SevenNet-l3i5 (machine-learned potential) gives TaW3Ag (Cm) (pressure: 7.5 GPa) a V/N of 16.3 Å³/atom. PBE predicts that a sheet of GeBi2Te4 has an electron affinity (EA) of 4.12 eV. TASK gives ordered Mg0.5Cd0.5S (R-3m) (biaxially strained by -1.5% in the (0001) plane) an average electron effective mass of 0.35 m_0. PBE predicts that SrAu2 (P6/mmm) has a min. optical phonon freq. at Γ (imag. as negative) of 48.09 1/cm. PBE predicts that CoNi4Cu5 (P-6m2) (biaxially strained by -0.75% in the (0001) plane) (remark: doubtful) has a V/N of 11.2 Å³/atom. PBE predicts that TiVO4 (I-4m2) has a V/N of 11.4 Å³/atom. PBEsol gives MgGaSe2I (P2/m) a hole eff. mass (directional harmonic avg.) of 0.382 m_0. MACE-MPA-0 (machine-learned potential) predicts that HfZr2N3 (P2/m) has a V/N of 12.0 Å³/atom. GFN1-xTB (tight binding) predicts that ordered In0.5Al0.5P (P-4m2) (biaxially strained by +0.8% in the (001) plane) (remark: without LO-TO splitting) has an ω_max(Γ) of 362 1/cm. LDA gives In3Ga4As7 (R3m) an enthalpy of formation of -0.24 eV atom⁻¹. PBE gives MgZn2S2Se (P3m1) (+1.5% biaxial strain in the (0001) plane) an energy relative to the unstrained structure of 3.543 meV atom⁻¹ and a mean in-plane stress (negative in compression) of 1.742 GPa. revPBE+D3(BJ) gives CsPbI2Br (Pmmm) (started as P21/m) an enthalpy of formation of -1.40 eV atom⁻¹. PBEsol predicts that Ta3VC4 (C2/m) (R-3m configuration) has a crystallographic density Dx of 12.73 g/cm³ and a mean NN distance of 2.177 Å. GFN1-xTB (tight binding) predicts that W2Mo2Se7Te (P3m1) (+3% biaxial strain in (0001), no Poisson relaxation) has a hole eff. mass (directional harmonic avg.) of 0.690 m_0, an energy relative to the unstrained structure of 17.85 meV atom⁻¹ and a mean in-plane stress (negative in compression) of 4.655 GPa. MACE-MPA-0 (machine-learned potential) gives Y3ScO6 (P3m1) an enthalpy of formation of -3.60 eV atom⁻¹. RPBE predicts that Nb2CoCuSn2 (P3m1) (+1.5% [1-100] uniaxial strain) has a DOS within ~0.2 eV of EF of 0.814 states/eV per atom. PBEsol predicts that BiScAl2O6 (R3) has a calculated energy gap of 2.93 eV. PBE predicts that zinc-blende aluminum phosphide (+2.25% biaxial strain in (001), no Poisson relaxation) has an energy relative to the unstrained structure of 11.73 meV atom⁻¹ and a mean in-plane stress (negative in compression) of 3.823 GPa. LDA predicts that InGa3AlAs5 (C2) (C2 chemical order, 50% hetero-pairs) (remark: doubtful: it includes the strain energy of another functional's geometry) has an energy relative to the Imm2 ordering with 40% unlike pairs of -1.018 meV atom⁻¹. PET-MAD-S 1.6 (machine-learned potential) gives silica (P6_222) a V/N of 13.7 Å³/atom. In the lab, it shows a volume of 13.23 Å³/atom (diffraction). HSE06 predicts that Li2SnMoO6 (R-3) (-1.5% biaxial strain in the (0001) plane) has a calculated direct band gap of 4.115 eV. PBE predicts that CaYScO4 (I4mm) has an average electron effective mass of 0.43 m_0. MACE-MPA-0 (machine-learned potential) gives BaSrCaMgGe2O8 (P3m1) (remark: without LO-TO splitting) an ω_max(Γ) of 794 1/cm. SevenNet-l3i5 (machine-learned potential) gives cubic scandium nitride (-1.6% [110] uniaxial strain) a V/N of 11.4 Å³/atom. Experiment gives unstrained ScN (Fm-3m) a volume of 10.94 Å³/atom (diffraction). PBEsol gives YLuO3 (P-3m1) (+1% biaxial strain in (0001), no Poisson relaxation) a calculated direct band gap of 4.248 eV. PET-MAD-S 1.6 (machine-learned potential) predicts that Li2BaSrCl6 (P4/mmm) has a stiffness matrix element C44 of 21.31 GPa. PBE gives rutile hafnium oxide (P4_2/mnm) (remark: doubtful: it includes the strain energy of another functional's geometry) an enthalpy of formation of -3.60 eV atom⁻¹. In the lab, HfO2 (phase not stated) shows a formation enthalpy of -271.1 kcal/mol (298 K). HSE06@PBE gives WO2 (P63/mmc) a calculated energy gap of 1.83 eV. r²SCAN gives TiTaAl6 (Cmmm) (-3% biaxial strain in the (010) plane) a maximum first-shell bond length around titanium of 2.846 Å and an ε⊥ (normal to the (010) plane) of 1.157 %. r2SCAN+SOC gives TaW2 (Fmmm) a DOS within ~0.2 eV of EF of 0.434 states/eV per atom and an average electron speed at the Fermi level of 7.276 10⁵ m/s. PET-OMat-S (machine-learned potential) gives Zr3Mn (P4/mmm) a bulk modulus K of 101 GPa. PBE predicts that monoclinic sodium hydroxide (P2_1/m) has a V/N of 11.2 Å³/atom. Experimentally, it has a volume of 10.98 Å³/atom (diffraction).